DFT results

Cu-Al compound Cu₂Al₃ [Immm, orthorhombic], (001) facet, 20.8 Å thick film by DFT-LDA -> work function 4.2 eV
ordered ZrPtGe₀.₅Si₀.₅(112̄0) [R3m, rhombohedral], 8.7 Å thick film by GGA-PBE (remark: doubtful: the gap is so narrow that the bands may be crossed or inverted) -> calculated smallest direct gap 0.153 eV
ordered In₀.₇₅Ga₀.₂₅Sb [P4̄3m, cubic] by PET-MAD-S 1.6 (machine-learned potential) -> volume 33 Å³ per atom
orthorhombic GeS [Pnma, orthorhombic], nanosheet, layer number N = 1 by LDA+SOC -> ionization potential 5.2 eV [lab value: GeS (orthorhombic (GeS-type, Pnma)): ionisation energy 5.7 eV (photoemission)]
ordered Ge₁.₅Si₁.₅N₄ [Cc, monoclinic] by GGA-PBEsol -> energy of formation -0.7 eV per atom
HfGe₂SiO₈ [Pmmm, orthorhombic], Ga_Ge defect (site 1 of 2), 1 in every 6 substituted by TPSS (remark: doubtful: the moment doesn't fit the electron count, so bands are partly filled on this k-mesh) -> calculated widest gap near the Fermi level 1.695 eV, calculated gap between filled and empty levels 0.000 eV
GeTe(001) [Pnma, orthorhombic], 4.3 Å thick film by DFT-LDA (remark: doubtful: the k-points may have missed a band edge, or a crossing of bands) -> ionization potential 4.8 eV
ordered Hf₀.₇₅Ti₀.₂₅Se₂ [C2/m, monoclinic] by PBE+D3(BJ) -> volume 23 Å³ per atom
ordered PtTe₀.₅Se₁.₅ [P2/m, monoclinic] by DFT-LDA -> density of states within about 0.4 eV of the Fermi level 0.302 states/eV per atom
zinc-blende ZnS(110), 9.6 Å thick film by DFT-LDA (remark: doubtful: it includes the strain energy of another functional's geometry) -> surface energy 0.6 J/m²
Mg2Ag [I4/mmm], (001) surface, 10.1 Å film by r²SCAN+D3(BJ) (remark: doubtful: it includes the strain energy of another functional's geometry) -> surface energy 1.0 J/m²
PbBr₂ (lead bromide) [Cmce, orthorhombic], nanosheet, 3-layer slab by r²SCAN+rVV10 -> mean distance to the nearest neighbour 3.039 Å, height between the outermost atoms 16.35 Å, mean spacing of the layers 6.490 Å
BiCaS₂F, Br_S defect (4-fold site) in a sheet, Br doping level: 12.5% by r2SCAN meta-GGA (remark: doubtful) -> work function 5.3 eV
SrAlSi (strontium aluminum silicide) [P6̄m2, hexagonal], Ga_Si defect, 1 in every 8 substituted by r2SCAN meta-GGA -> substitution energy -0.1 eV
AuBr [P42/ncm], sheet, 3 layers by r²SCAN+D3(BJ) (remark: doubtful) -> mean electron mass 0.70 electron masses
TaMoN (tantalum molybdenum nitride) [P4/nmm, tetragonal] by r2SCAN meta-GGA -> density of states within about 0.2 eV of the Fermi level 0.243 states/eV per atom
Sr₂AuC (strontium gold carbide) [Cmcm, orthorhombic], (001) facet, 5.0 Å thick film by GGA-PBEsol -> work function 3.1 eV
ordered Sn₀.₇₅Si₀.₂₅C [P4̄3m, cubic], P_Sn defect, 1 in every 12 substituted by PET-OMat-S (machine-learned potential) -> substitution energy -0.6 eV
Li-Mg-Tl compound Li₂MgTl [Fm3̄m, cubic], (110) facet, 4.7 Å thick film by optB86b-vdW (remark: doubtful: it includes the strain energy of another functional's geometry) -> surface energy 0.6 J/m²
MnP-type ZrTe(001), 10.6 Å thick film by GGA-PBE -> density of states within about 0.2 eV of the Fermi level 0.904 states/eV per atom
ordered Mn₃Al₀.₅Ga₀.₅C [Fm3̄m, cubic] by MACE-MPA-0 (machine-learned potential) -> bulk modulus 164 GPa
Ta₂VN₃ (tantalum vanadium nitride) [P3, trigonal], v_V× defect (3-fold site), 36 atoms/cell by GGA-PBE -> mean outward shift of the defect site's first shell of neighbours 0.060 Å, largest shift of a host atom 0.060 Å
ordered PtSTe₀.₂₅Se₀.₇₅, nanosheet by DFT-LDA (remark: doubtful) -> ionization potential 6.4 eV
InCu3O2 [R-3m], (0001) surface, 9.8 Å film by GGA-PBEsol -> work function 4.6 eV
ordered In₀.₅Ga₀.₅Sb(100) [Pmn2₁, orthorhombic], 8.8 Å thick film by r2SCAN meta-GGA -> electron affinity 3.8 eV
HfO2 [P42/nmc], under -3% of biaxial strain in the (001) plane by GGA-PBEsol -> lattice constant a 3.446 Å, lattice constant c 5.233 Å
AuInTe₂ (gold indium telluride) [R3m, rhombohedral], Br_Te defect (next to 3 Au and 1 In), 1 in every 14 substituted by DFT-LDA -> density of states within about 0.4 eV of the Fermi level 0.229 states/eV per atom
Ti₂CN(101̄0) [R3̄m, rhombohedral], 4.3 Å thick film by GGA-PBEsol -> mean distance to the nearest neighbour 1.962 Å, distance between the film's outermost nuclei 3.900 Å, shortest distance between two atoms 1.846 Å
Y₄AsO₄Cl [P2/m, monoclinic], N_O defect (site 1 of 2), N doping level: 25% by DFT-LDA (remark: doubtful) -> net spin moment of the cell 0.187 μB, largest spin moment on one atom 0.087 μB
Ag-Au compound AgAu₂ [Immm, orthorhombic], (010) facet, 8.2 Å thick film by GGA-PBEsol -> mean distance to the nearest neighbour 2.836 Å, distance between the film's outermost nuclei 6.056 Å, shortest distance between two atoms 2.819 Å
Si₃GeSn₂(112̄0) [P3m1, trigonal], hydrogen-terminated film, 6.1 Å thick by r2SCAN meta-GGA -> electron affinity 3.3 eV
Mg₂AsH [P4/mmm, tetragonal], Te_As defect, 1 in every 8 substituted by PBE+D4 -> density of states within about 0.4 eV of the Fermi level 0.064 states/eV per atom